Computed values

PBEsol run on WVO4 (Cmmm) (remark: not the ground state) finished: atomic volume = 10.4 A^3/atom
Stillinger-Weber (force field) run on S2SeZn3 (P3m1), ordered, space group P3m1, 33% unlike pairs finished: atomic volume = 20.9 A^3/atom
PBEsol run on GeSi5N8 (R-3m), -3% biaxial strain in the (0001) plane finished: atomic volume = 8.1 A^3/atom
PBEsol run on rutile O2Sn (P4_2/mnm), under biaxial strain of -1% in the (001) plane finished: atomic volume = 12.1 A^3/atom; vs lab value: unstrained O2Sn (P42/mnm): volume = 11.91 Å³/atom (diffraction)
PBE run on Y2CrB6C4 (Pbam) finished: atomic volume = 9.3 A^3/atom
PBE run on CaIPZn (R3m) finished: atomic volume = 29.1 A^3/atom
GFN1-xTB (tight binding) run on S2Ti (P-3m1), under biaxial strain of -3% in the (0001) plane (remark: doubtful: it relaxed to a cell whose proportions differ from the given one's by over 8%) finished: atomic volume = 16.6 A^3/atom; vs lab value: unstrained S2Ti (P-3m1): volume = 18.96 Å³/atom (diffraction)
rVV10 run on Ga2S2Se (P-3m1), 2 GPa finished: atomic volume = 22.4 A^3/atom
PET-OMat-S (machine-learned potential) run on H6LaNd (R-3m), under biaxial strain of -0.75% in the (0001) plane finished: atomic volume = 10.3 A^3/atom
LDA run on alpha-HgS, under biaxial strain of -1% in the (0001) plane finished: atomic volume = 21.5 A^3/atom; vs lab value: unstrained HgS (P3221): volume = 23.55 Å³/atom (diffraction)
LDA run on BGaP2 (R3m), +1% uniaxial deformation along [0001] finished: atomic volume = 15.6 A^3/atom
PBE run on LiS2Sc (R-3m) finished: atomic volume = 18.1 A^3/atom
PET-OMat-S (machine-learned potential) run on RuCo8Ni (P3m1) finished: atomic volume = 11.2 A^3/atom
PBE run on alpha-quartz SiO2 (P3221), +1% biaxial strain in the (0001) plane finished: atomic volume = 13.7 A^3/atom; vs lab value: unstrained SiO2 (P3221): volume = 12.55 Å³/atom (diffraction)
r²SCAN run on AlTh (Cmcm) finished: atomic volume = 26.9 A^3/atom
PBEsol run on AlBIn6N8 (P-42m) finished: atomic volume = 13.2 A^3/atom
PET-MAD-S 1.6 (machine-learned potential) run on wurtzite CdS (P6_3mc) finished: atomic volume = 25.4 A^3/atom; vs lab value: volume = 25.12 Å³/atom (diffraction)
PBE run on ClO3Rb (R3m) finished: atomic volume = 19.6 A^3/atom; vs lab value: volume = 17.51 Å³/atom (diffraction)
optB88-vdW run on PTa (P-6m2) finished: atomic volume = 16.1 A^3/atom
PBE run on BaEuHfO6Ti (F-43m) finished: atomic volume = 13.5 A^3/atom
PET-OMat-S (machine-learned potential) run on MgO3Sn (R32), 5 GPa finished: atomic volume = 11.3 A^3/atom
PBEsol run on In2Pt (Fm-3m), under biaxial strain of -2% in the (001) plane finished: atomic volume = 21.3 A^3/atom; vs lab value: unstrained In2Pt (Fm-3m): volume = 21.48 Å³/atom (diffraction)
rev-vdW-DF2 run on IMoN (P-6m2), 1.5 GPa finished: atomic volume = 16.1 A^3/atom
Stillinger-Weber (force field) run on CdS3Se3Zn5 (Cm), under biaxial strain of +3% in the (100) plane finished: atomic volume = 23.0 A^3/atom
PET-MAD-S 1.6 (machine-learned potential) run on AsGa2P (P3m1), under biaxial strain of +1.5% in the (0001) plane finished: atomic volume = 22.0 A^3/atom
PET-OMat-S (machine-learned potential) run on PbSnSSe (Pmm2) finished: atomic volume = 28.2 A^3/atom
GFN1-xTB (tight binding) run on Ge-I finished: atomic volume = 24.4 A^3/atom; vs lab value: volume = 22.64 Å³/atom (298 K, diffraction)
PBEsol run on O2RuS2Sr2 (Imm2) finished: atomic volume = 17.8 A^3/atom
PET-MAD-S 1.6 (machine-learned potential) run on C4GeSi3 (Cm), under biaxial strain of -1% in the (001) plane finished: atomic volume = 11.0 A^3/atom
PBE run on AlGa4TaTi4 (C2/m), +1% uniaxial deformation along [001] finished: atomic volume = 16.1 A^3/atom
GFN1-xTB (tight binding) run on Al5GaP6 (P31m), under biaxial strain of +0.8% in the (0001) plane finished: atomic volume = 21.9 A^3/atom
PBE+D3(BJ) run on SbSe4V (P-6m2), FM ordering finished: atomic volume = 22.3 A^3/atom